Calculated properties

GaAsP2Te6 [P21]
functional: rev-vdW-DF2
mass per unit volume: 5.541 g/cm³
mean nearest-neighbour distance: 2.568 Å
lattice constant a: 7.469 Å
unit-cell parameter b: 7.417 Å
c lattice constant: 10.52 Å
lattice angle β of the conventional cell: 90.19 deg

Al2InP3 [R3]
functional: GFN1-xTB (tight binding)
cell volume per atom: 23.1 Å3/atom

Ba2ZrTiO6 [P4/mmm], -1.2% uniaxial strain along [100]
functional: PET-OMAD-S (machine-learned potential)
E_strained − E_unstrained: 1.535 meV atom⁻¹
uniaxial stress (tension positive): -3.057 GPa

WSe2, freestanding sheet, uniaxial strain of +1.5% in the sheet plane, transverse to the shortest primitive vector
functional: r2SCAN
WF: 5.05 eV

SnCs2GeI6 [P4/m]
functional: SevenNet-l3i5 (machine-learned potential)
formation energy: -1.00 eV per atom

MnPr2Ge2O8 [Imm2]
functional: PBE+U
lattice constant a: 8.353 Å
unit-cell parameter b: 15.89 Å
c lattice constant: 5.293 Å

CuTi [C2/m]
functional: EAM (force field)
remark: doubtful: it relaxed to a cell whose proportions differ from the given one's by over 8%
cell volume per atom: 15.3 Å3/atom
lab value: CuTi (P4/mmm): volume 14.08 Å³/atom (diffraction)

GaAuS2 [P-3m1]
functional: r2SCAN
cell volume per atom: 17.9 Å3/atom